Simulation summary

1. GeSi$_6$ in R3m, +1.5% [11$\bar{2}$0]/[1$\bar{1}$00] shear strain: Tersoff (force field) strain energy per atom 0.833 meV per atom, shear stress component 0.871 GPa
2. α-quartz GeO$_2$, -0.75% uniaxial strain parallel to [1$\bar{1}$00]: GGA-PBEsol average Poisson strain 0.164 %
3. ordered Sc$_{0.5}$In$_{0.5}$N in P4/mmm, +2.25% [100]/[001] shear strain: GW (G0W0@PBE) calculated lowest direct band-gap energy E$_{dir}$ 1.414 eV
4. WMoCuAl5 in P4/mmm, +1.5% biaxial strain in the (110) plane: GGA-PBE unit cell dimension a 3.799 Å, length of lattice vector c 8.416 Å, ρ 6.539 g cm⁻³, avg. NN distance r$_{NN}$ 2.661 Å, shortest W–X distance (X in the first shell) 2.661 Å, maximum distance from W to its first-shell neighbors 2.759 Å
5. ordered Ge$_{0.5}$Sn$_{0.5}$O$_2$ in P6$_3$mc: r²SCAN V/N 25 Å³/atom
6. spinel MgAl$_2$S$_4$, +1% biaxial strain in (001), no Poisson relaxation: GGA-PBEsol avg. NN distance r$_{NN}$ 2.431 Å, shortest Al–X distance (X in the first shell) 2.432 Å, maximum distance from Al to its first-shell neighbors 2.443 Å
7. YMn2Ge2C in P4/mmm, spins alternating (001) planes: GGA-PBE ρ 7.046 g cm⁻³, avg. NN distance r$_{NN}$ 2.255 Å
8. rhombohedral CrCl3 in R-3, -2.25% uniaxial strain along [11-20]: r²SCAN+rVV10 average Poisson strain 0.500 %
9. W$_2$MoSi$_6$ in C222, under biaxial strain of +1.6% in the (100) plane: r²SCAN maximum distance from Mo to its first-shell neighbors 2.722 Å, lattice strain perpendicular to the (100) planes -0.741 %
10. GaP in R-3m, +0.75% biaxial strain in the (0001) plane: LDA V/N 20 Å³/atom; vs experiment: unstrained GaP (F-43m): volume = 20.24 Å³/atom (diffraction)
11. FeS in Pnma: r²SCAN (remark: doubtful: it includes the strain energy of another functional's geometry) E$_{form}$ -0.1 eV per atom; vs experiment: FeS (α, iron-rich pyrrhotite): formation enthalpy = -100 kJ/mol, or -0.5182 eV/atom
12. K$_4$BePAs in R3m, +3.38% [1$\bar{1}$00]/[0001] shear strain: GGA-PBE avg. NN distance r$_{NN}$ 2.776 Å, shortest Be–X distance (X in the first shell) 1.990 Å, maximum distance from Be to its first-shell neighbors 2.097 Å
13. Cs2HgS2O6 in R-3m: MACE-MPA-0+D3(BJ) (machine-learned potential) V/N 19 Å³/atom
14. NaAgIBr in R3m: GGA-PBEsol CBM effective mass 0.23 mₑ
15. LaIrSi3 in I4mm, -0.75% biaxial strain in the (110) plane: GGA-PBEsol V/N 18 Å³/atom; vs experiment: unstrained LaIrSi3 (I4mm): volume = 18.04 Å³/atom (diffraction)
16. VNbSe$_4$ in P2$_1$/c, AFM, alternating (001) planes: GGA-PBEsol unit cell dimension a 6.493 Å, cell parameter along the b axis 6.380 Å, length of lattice vector c 6.497 Å, ρ 6.416 g cm⁻³, avg. NN distance r$_{NN}$ 2.475 Å